Computed values

## GeWO5 (space group I4mm)
PW91 results
remark: doubtful: it includes the strain energy of another functional's geometry
ΔE_f: -1.80 eV/atom

## A15 trimolybdenum silicide (space group Pm-3n)
DFT-PBE results
cell length a: 4.903 Å
density: 8.901 g/cm^3
mean nearest-neighbor separation: 2.524 Å
shortest Mo–neighbor distance in the first coordination shell: 2.452 Å
distance from molybdenum to the furthest atom in its first coordination sphere: 3.003 Å
experiment: a = 4.89 Å, density = 8.97 g/cm³ (A15, from lattice constants, X-ray)

## K4CdP2 (space group R-3m)
DFT-PBE results
ΔE_f: -0.36 eV/atom

## Sn3SiO8 (space group P2/m)
DFT-PBEsol results
avg. NN distance at the Sn site (6 neighbors): 2.055 Å